## ZnSnSb2 (P2/m)
r2SCAN+rVV10 results
net magnetization: 0.0 Bohr magnetons per atom

## Ti2VMoTe5 (P-1)
r2SCAN+rVV10 results
maximum on-site magnetic moment: 2.40 μB
saturation magnetization: 0.01 T
magnitude of the spin polarization at the Fermi level: 27 %

## CaCu3MnTc3O12 (R-3)
r2SCAN+U results
density: 6.23 g/cm^3
decomposition energy ΔEd (compound minus competing phases): 10 meV atom⁻¹
DOS(EF): 0.10 per eV per atom

## Lu2CdS4 (I-42d)
HSE06 results
calculated smallest direct band-gap energy Eg,dir: 2.85 eV
observed: Lu2CdS4 (Fd-3m): band gap 2.5 eV (powder, 300 K, optical)

## FeCoP (P-62m)
r²SCAN results
average volume per atom: 11 Å³/atom

## ZrWO5 (P2_1/c)
r²SCAN results
formation enthalpy: -2.9 eV atom⁻¹

## Ca3AgRuO6 (R-3c)
r²SCAN results
G: 54 GPa
Young's modulus: 139 GPa

## MnCrBO4 (Pnma)
r2SCAN+U results
formation enthalpy: -2.3 eV atom⁻¹

## GaP3N6 (P-1)
r2SCAN+rVV10 results
formation enthalpy: -0.6 eV atom⁻¹

## PrZn3 (Pnma)
r²SCAN results
density: 7.14 g/cm^3
decomposition energy ΔEd (compound minus competing phases): 15 meV atom⁻¹
DOS(EF): 0.62 per eV per atom

## CuOs2O6 (Immm)
r2SCAN+U results
bulk modulus B: 219 GPa

## Ca4TiSi4O14·5H2O (P1)
r2SCAN+rVV10 results
average volume per atom: 10 Å³/atom